DFT results

Calculations on NbNi5 in F-43m with TM yield a formation energy of -0.20 eV/atom. Calculations on triclinic C18H18Cl2N2O2 in P-1, triclinic (-3% biaxial strain in the (010) plane) with rVV10 yield a volume of 9.5 Å³/atom. Experimentally, unstrained C18H18Cl2N2O2 (P-1) has a volume of 10.47 Å³/atom (295 K, diffraction). With r2SCAN meta-GGA, we obtain for cubic PdErSb in F-43m, cubic a magnetic moment of 0.98 μB/atom. Calculations on rhombohedral PAt3 in R-3, rhombohedral (+0.75% biaxial strain in the (0001) plane) with rev-vdW-DF2 yield a hole mass (harmonic mean over directions) of 0.703 m_e.